Simulation summary

## Ba$_{2}$PtAuAl$_{4}$, slab model of the (010) surface, around 8 Å in thickness, indices relative to the ordered structure's axes, outermost Al exchanged for Sn
HSE06 results
calculated band gap: 0.00 eV

## PtAuSn$_{4}$ (P4/mmm)
PET-MAD-S 1.6 (machine-learned potential) results
energy of formation: -0.25 eV/atom

## Ga$_{3}$Al$_{3}$P$_{2}$As$_{4}$ (Pm), Cd$_{Ga}$ defect (site 1 of 3), 16.7% Cd doping
r²SCAN results
lattice constant a: 5.698 Å
lattice constant b: 3.920 Å
lattice constant c: 12.00 Å
mean distance from the doped site to its 4 nearest neighbours: 2.588 Å
change in volume per atom: 1.667 %

## HfCo6Zn5 (Cmmm), (010) surface, 18.2 Å film
HSE06 results
calculated band gap: 0.00 eV

## LiUO3 (R3c)
PBEsol results
net moment: 0.20 μB/atom

## SrPbTi6O14 (Pm)
GW (G₀W₀@HSE06) results
onset of strong absorption (10 per μm): 5.359 eV
reflectance at 589 nm: 13.96 %
refractive index at 589 nm: 2.193
extinction coefficient at 589 nm: 0.000
refractive index at 193 nm: 2.891
extinction coefficient at 193 nm: 1.268

## full-Heusler LiIrGa$_{2}$, Sn$_{Ga}$ defect, substitution level 1/16
PBEsol results
density of states within about 0.4 eV of the Fermi level: 0.410 states/eV per atom

## Hf2Co2In (P4/mbm), (100) surface, 10.6 Å film
HSE06 results
calculated band gap: 0.00 eV

## CoPt$_{5}$Ni$_{4}$ (P4/mmm)
HSE06 results
density of states within about 0.4 eV of the Fermi level: 0.362 states/eV per atom
spin polarisation near the Fermi level: -39.76 %
largest spin moment on one atom: 2.455 μB

## Fe2P2O7 (C2/m)
MVS results
largest spin moment on one atom: 3.701 μB

## Ta2WN3 (P3), neutral N vacancy, 36-atom cell
vdW-DF3-opt1 results
density of states within about 0.4 eV of the Fermi level: 0.347 states/eV per atom

## Ge3BiGaTe6 (Cm), neutral Ge vacancy (site 2 of 3), 33-atom cell
rVV10 results
density of states within about 0.4 eV of the Fermi level: 0.418 states/eV per atom

## stannite-type Cu$_{2}$ZnSnSe$_{4}$, C$_{Se}$ defect, substitution level 1/16
LDA results
remark: doubtful: it includes the strain energy of another functional's geometry
substitution energy: 3.90 eV

## V3WCr (C2/m), (110) surface, 8.7 Å film
r²SCAN results
work function: 3.84 eV

## Hf$_{3}$RhCo$_{2}$ (100) (Cmmm), 9.0 Å slab
PBEsol results
work function: 3.96 eV

## Zr3Ta2C5, (100) film, about 14 Å thick ({211} on the underlying cubic axes), with Cr for the outermost Ta
HISS results
calculated band gap: 0.00 eV

## HfN (P63/mmc), (10-10) surface, 10.8 Å film
PBEsol results
work function: 3.80 eV
experiment: HfN (Fm-3m): work function 3.7 eV

## Pb$_{2}$SSe (001) (P4/nmm), 12.3 Å slab
HSE03 results
calculated band gap: 1.44 eV
experiment: bulk PbS0.5Se0.5 (alloy, Fm-3m): band gap 0.33 eV (300 K)

## A15 Mo$_{3}$Ge (Pm$\bar{3}$n), Sb$_{Ge}$ defect, substitution level 1/8
HSE06 results
density of states within about 0.4 eV of the Fermi level: 0.406 states/eV per atom

## SC16 GaAs (001) (Pa$\bar{3}$), 10.4 Å slab
r²SCAN results
ionization energy: 5.03 eV
experiment: GaAs (F-43m): ionisation energy 5.55 eV ((001) face, c(2x8) reconstruction, work function plus Fermi level position)

## BaS2 (C2/c), (010) surface, 4.7 Å film
PBEsol results
mean distance to the nearest neighbour: 2.410 Å
distance between the film's outermost nuclei: 2.911 Å
shortest distance between two atoms: 2.095 Å

## Ba$_{2}$Sr$_{2}$Ca$_{3}$ (100) (P$\bar{1}$), 7.7 Å slab
SOGGA results
work function: 2.48 eV

## Ca$_{4}$GeS$_{5}$, slab model of the (100) surface, with a thickness of about 9 Å, orientation given in the ordered crystal's own axes
AM05 results
electron affinity: 1.71 eV

## ZrNbCN (P3m1)
PBEsol results
density of states within about 0.4 eV of the Fermi level: 0.225 states/eV per atom

## MgGaAs (001) (C2), 15.0 Å slab
WC results
remark: doubtful: the cell's symmetry or starting geometry may have kept it from a lower structure
work function: 3.18 eV

## Ba$_{2}$Pt$_{2}$Au$_{2}$BiAsSb$_{2}$ (Pm)
MS0 results
energy of formation: -0.79 eV/atom

## Pt$_{2}$Au$_{3}$ (10$\bar{1}$1) (R$\bar{3}$m), 4.9 Å slab
PBEsol results
calculated band gap: 0.00 eV

## Ag$_{6}$Mo$_{2}$O$_{7}$F$_{3}$Cl (P3m1), V$_{O}^{0}$ defect (site 1 of 3), 38-atom simulation cell
HISS+SOC results
calculated widest gap near the Fermi level: 3.251 eV
calculated gap between filled and empty levels: 3.251 eV

## SrRhGe$_{3}$ (100) (I4mm), 8.8 Å slab
r²SCAN results
surface energy: 0.92 J/m2

## PtBiS (001) (P2$_{1}$3), 6.3 Å slab
r²SCAN results
mean distance to the nearest neighbour: 2.479 Å
distance between the film's outermost nuclei: 5.009 Å
shortest distance between two atoms: 2.323 Å

## ZrGa$_{2}$Al (100) (I$\bar{4}$m2), 5.8 Å slab
MS-B86bl results
density of states within about 0.2 eV of the Fermi level: 0.775 states/eV per atom

## TiPtS3Se (Cm), neutral Ti vacancy, 36-atom cell, from the pure elements
HSE06+D3(BJ) results
remark: doubtful: it includes the strain energy of another functional's geometry
defect formation energy: 6.64 eV